Simulation summary

According to HSE06 hybrid DFT, PdCaF6 (R-3) has a calculated Eg^dir of 4.51 eV.

At the HSE06 hybrid DFT level, HfCs2F6 (P-3m1) shows a calculated Eg^dir of 9.37 eV, a mass density of 5.02 g/cm^3 and an energy relative to competing phases of -44 meV atom⁻¹.

At the HSE06 hybrid DFT level, Lu3O4I (R-3m) shows a calculated Eg^dir of 3.46 eV.

According to HSE06 hybrid DFT, NaCsTe (P63/mmc) has a calculated Eg^dir of 2.67 eV.

Experiment gives Cr2MnO4 (Fd-3m) a band gap of 2.5 eV (single crystal, 10 K, optical conductivity onset from reflectivity). At the DFT (PBE) level, Cr2MnO4 (Fd-3m) shows a calculated Eg^dir of 1.58 eV.

According to HSE06 hybrid DFT, CsCN (R3m) has a calculated Eg^dir of 7.01 eV.

At the HSE06 hybrid DFT level, LuYF6 (P-3) shows a calculated Eg^dir of 10.70 eV.

Experiment gives TaNaO3 (orthorhombic perovskite, Pnma) a band gap of 4.0 eV. According to r2SCAN meta-GGA, TaNaO3 (Fddd) has a calculated Eg^dir of 4.84 eV.